Calculated properties

At the PET-OMAD-S (machine-learned potential) level, trigonal Pt4Al2P3I3 (P3m1, no. 156) shows a cell volume per atom of 21 Å^3/atom.
At the rigid-ion Morse (force field) level, TiSiO4 (C2) shows a cell volume per atom of 20 Å^3/atom.
According to AM05, rhombohedral Cu3TeS3Cl (R3m, no. 160) has a cell volume per atom of 20 Å^3/atom. As measured, it has a volume of 20.34 Å³/atom (293 K, diffraction).
According to GGA-PBEsol, KNi2Se2 (I4/mmm) has a cell volume per atom of 19 Å^3/atom. When it is measured, the volume is 20.49 Å³/atom (diffraction).
According to Stillinger-Weber (force field), trigonal CdHg2STe2 (P3m1, no. 156) has a cell volume per atom of 31 Å^3/atom.
According to SevenNet-0+D3(BJ) (machine-learned potential), rhombohedral Sb2SeTe2 (R3m, no. 160) has a cell volume per atom of 30 Å^3/atom. Measurements on Sb2SeTe2 (R-3m) find a volume of 30.32 Å³/atom (302 K, diffraction).
At the MACE-MPA-0 (machine-learned potential) level, monoclinic Sc4InN5 (scandium indium nitride) (C2/m, no. 12) shows a cell volume per atom of 12 Å^3/atom.
According to BLYP, Mg2SnP2 (P-4m2) has a cell volume per atom of 23 Å^3/atom.
According to GGA-PBE, orthorhombic Li3La3Si4 (lithium lanthanum silicide) (Amm2, no. 38) has a cell volume per atom of 23 Å^3/atom.
At the GGA-PBEsol level, cubic ThSc3As4 (thorium scandium arsenide) (Pm-3m, no. 221) shows a cell volume per atom of 22 Å^3/atom.
According to r2SCAN meta-GGA, monoclinic Cd3S2Se (C2/m, no. 12) has a cell volume per atom of 21 Å^3/atom.
According to GGA-PBE, orthorhombic intermetallic PtNiAl2 (Pmmm, no. 47) has a cell volume per atom of 13 Å^3/atom.
According to MACE-MPA-0 (machine-learned potential), triclinic In6Ga2BAl3Sb12 (P1, no. 1) has a cell volume per atom of 32 Å^3/atom.
According to r2SCAN meta-GGA, tetragonal In2BAlN4 (I-4, no. 82) has a cell volume per atom of 11 Å^3/atom.
At the DFT-LDA level, tetragonal LaOI (P4/nmm, no. 129) shows a cell volume per atom of 25 Å^3/atom. In the lab, it shows a volume of 26.12 Å³/atom (diffraction).
According to GGA-PBEsol, CSi2 (Imma) has a cell volume per atom of 12 Å^3/atom.